Compound; Space group; Method; Cell volume per atom [Å^3/atom]; experiment
monoclinic TaLuO₄; C2/m, monoclinic; r2SCAN+D3(BJ)-ATM; 14.7; TaLuO4 (P2/c): volume 11.92 Å³/atom (diffraction)